First-principles data

Task: estimate the mBJ result for Au2InAsSe4 [I-4] (with the lattice vectors of Au2GaAsSe4).
Answer: computed band gap 0.71 eV

Task: estimate the DFT-PBEsol result for RhPtCu2Al2 [Fmm2].
Answer: computed band gap 0.00 eV

Q: What does r2SCANh give for In5GaP5As [P3m1]?
A: The computed band gap is 1.07 eV.

Q: What does DFT-r2SCAN give for BaLaCuS3 [Cmcm]?
A: The computed band gap is 1.61 eV.

Task: estimate the LDA+U result for MnC18N5H16O4 [P-1].
Answer: computed band gap 1.69 eV

Task: estimate the vdW-DF result for BiGaO3 [P4mm].
Answer: computed band gap 2.00 eV

Task: estimate the GW (G₀W₀@HSE06) result for ZnCN2 [P63/mmc].
Answer: computed band gap 4.11 eV
Experimentally, ZnCN2 (I-42d) has a band gap of 4.32 eV (indirect gap).

Task: estimate the DFT-HSE06 result for Sr2PdI [P21/m].
Answer: computed band gap 0.00 eV

Q: What does DFT-PBEsol give for HfTa4MoSi4 [P4/m]?
A: The computed band gap is 0.00 eV.

Q: What does DFT-r2SCAN give for V4Pd4AgAu3 [C2] (ε_biax = -0.5% in the (001) plane)?
A: The computed band gap is 0.00 eV.

Q: What does DFT (LDA) give for Pb [Im-3m] (+1% strain along [001], no Poisson relaxation)?
A: The computed band gap is 0.00 eV.
As measured, unstrained Pb (Fm-3m) has a band gap of 0 eV (a metal, no gap).

Task: estimate the DFT-HSE06 result for MnIrZn4 [C2/m] (+1% uniaxial deformation along [100]).
Answer: computed band gap 0.00 eV